DFT results

LaAg2AlS4 (space group I222) / r2SCAN / volume: 22 Å³/atom
ZrWTeO8 (space group P1) / r2SCAN / bulk modulus: 105 GPa
Pd5Tl2Ge (space group Pbam) / r2SCAN / net magnetic moment: 0.0 μB/atom
TiCu24Al7 (space group Fm-3m), isolated Ti impurity / r2SCAN (remark: with the Ti on Cu) / heat of solution of the dopant: -0.01 eV / heat of solution of the dopant at saturation: 0.60 eV / change of volume by one atom of the dopant: 6.5 Å³ / binding energy of the dopant with a vacancy: -0.24 eV
spinel MnTi2O4 (111) / r2SCAN / surface energy: 1.3 J/m2
Cs2CrO4 (cesium chromate) (space group Pnma) / r2SCANh / formation energy: -2.1 eV/atom; vs measured: formation enthalpy = -2.116 eV/atom (orthorhombic)
CsAs3O6 (space group P-1) / HSE06 / volume: 21 Å³/atom
CoPd2Pt2 (space group R-3m) / r2SCAN / volume: 14 Å³/atom
Sc2GeO5 (space group P-1) / r2SCAN / bulk modulus: 130 GPa
BaLaNiPaO6 (space group Pc) / r2SCAN+U / calculated least direct gap: 3.13 eV / calculated band gap with spin-orbit coupling: 2.89 eV
NiPtPb3 (space group Pnma) / PBEsol / shear modulus: 27 GPa / Young's modulus: 73 GPa
Sc5Pd4Pt5ZnSn4 (space group P3m1) / r2SCAN / formation energy: -0.9 eV/atom
TiW3 (space group Cmcm) / r2SCAN / bulk modulus: 258 GPa
Ti3H (space group P-3m1) / r2SCAN / density: 4.47 g/cm³ / energy above competing phases: 55 meV/atom / cohesive energy: 4.25 eV/atom / states at Fermi level: 0.69 per eV per atom
GaSi4Te (space group R3m) / the RPA on parting layers (on PBEsol's orbitals, with r2SCAN+D4's spacing and relaxation) / exfoliation energy by the RPA: 12.2 meV/Å²
SbAsS3 (space group Pnma) / r2SCAN+rVV10 / net magnetic moment: 0.0 μB/atom
LiCu2Al (space group Fm-3m) / r2SCAN / shear modulus: 49 GPa / Young's modulus: 127 GPa
Ba4Mn3Po(PO4)8 (space group C2/m) / r2SCAN+U (remark: the magnetic order is undecided) / largest atomic moment: 2.63 μB / magnetisation: 0.05 T / lead of parallel spins over the best other order: -3 meV per magnetic atom
Rb7Mo3O13 (space group P-1) / r2SCAN+U / density: 3.72 g/cm³ / energy above competing phases: 38 meV/atom
fresnoite-type Tl2V3O8 / r2SCAN+U / shear modulus: 17 GPa / Young's modulus: 46 GPa
ilmenite sodium niobate / HSE06+D3 / calculated least direct gap: 5.79 eV / calculated band gap with spin-orbit coupling: 5.79 eV / density: 4.41 g/cm³ / energy above competing phases: 8 meV/atom; vs measured: NaNbO3 (Pbcm): smallest direct gap = 4.45 eV (295 K, spectroscopic ellipsometry), band gap = 3.4 eV (approximate typical value); NaNbO3 (orthorhombic, Pbcm): density = 4.55 g/cm³
InPaO3 (space group R3m) / r2SCAN+rVV10 / shear modulus: 40 GPa / Young's modulus: 106 GPa
TlAg2InS4 (space group I-4), neutral silver vacancy (VAg), silver chemical potential at its upper limit / r2SCAN+rVV10 / formation energy: 1.0 eV
BaCe2Ir5 (space group R-3m) / r2SCAN / density: 11.06 g/cm³ / energy above competing phases: 84 meV/atom / cohesive energy: 6.31 eV/atom / states at Fermi level: 1.10 per eV per atom